Simulation summary

crystal & space group & observed & method & remark & B$_0$ [GPa] \\
\hline
trigonal HfVI$_6$ & P$\bar{3}$1m, #162 & - & rVV10 & not the ground state & 16 \\
rhombohedral Ca$_2$IrB & R3m, #160 & - & SevenNet-l3i5 (machine-learned potential) & - & 36 \\
cubic Ge$_6$SiO$_8$ & F$\bar{4}$3m, #216 & - & PBEsol & - & 41 \\
cubic BaY$_3$Pd & Pm$\bar{3}$m, #221 & - & LDA & - & 49 \\
cubic LaCaAuAg & F$\bar{4}$3m, #216 & - & HISS & - & 53 \\
monoclinic Lu$_2$AlInO$_6$ & P2$_1$/c, #14 & - & PBEsol & - & 186 \\
Cu2PdSn & P4/mmm & - & PBEsol & - & 149 \\
monoclinic Pb$_5$S$_3$Te$_2$ & C2/m, #12 & - & PBEsol & - & 51 \\
cubic CaGa$_3$ & Pm$\bar{3}$m, #221 & - & LDA & - & 56 \\
monoclinic Cd$_2$Hg$_2$S$_3$Te & Pc, #7 & - & PET-OMat-S (machine-learned potential) & - & 45 \\
monoclinic Sn$_3$Si$_4$Ge$_2$C$_3$ & Cm, #8 & - & SevenNet-l3i5 (machine-learned potential) & - & 85 \\
orthorhombic Al$_3$As$_2$Sb & Imm2, #44 & - & MACE-MPA-0+D3(BJ) (machine-learned potential) & - & 77 \\
cubic La$_4$Sb$_3$As & Pm$\bar{3}$m, #221 & - & PBEsol & - & 60 \\
tetragonal Ni$_2$AuGa & P4/mmm, #123 & - & PET-OMat-S (machine-learned potential) & - & 159 \\
rhombohedral LaAuCu$_2$ & R3m, #160 & - & SevenNet-0 (machine-learned potential) & - & 83 \\
rhombohedral NaAsS$_2$ & R$\bar{3}$m, #166 & - & vdW-DF-cx & - & 49 \\
triclinic Cu$_2$TlAlSeS$_3$ & P1, #1 & - & SevenNet-l3i5 (machine-learned potential) & - & 66 \\
orthorhombic Ti$_5$Ga & Cmmm, #65 & - & HSE06 & - & 125 \\
cubic Na$_3$LiH$_4$ & Pm$\bar{3}$m, #221 & - & PBEsol & - & 26 \\
tetragonal TaPd$_2$Al & P4/mmm, #123 & - & PET-OMat-S (machine-learned potential) & - & 176 \\
orthorhombic Ca$_3$SSe$_2$ & Immm, #71 & - & r²SCAN & - & 55 \\
hexagonal BaO (baria) & P6$_3$/mmc, #194 & BaO (Fm-3m): bulk modulus 75.4 GPa & r²SCAN & - & 61 \\
rhombohedral Ba$_2$Cd$_3$Ge & R$\bar{3}$m, #166 & - & r²SCAN & - & 38 \\
rhombohedral Ti$_3$N & R$\bar{3}$c, #167 & - & PBEsol & - & 167 \\